Task: estimate the PBE+rVV10L result for body-centered cubic tantalum.
Answer: volume per atom 18.1 Å^3/atom
When it is measured, the volume is 18.06 Å³/atom (diffraction).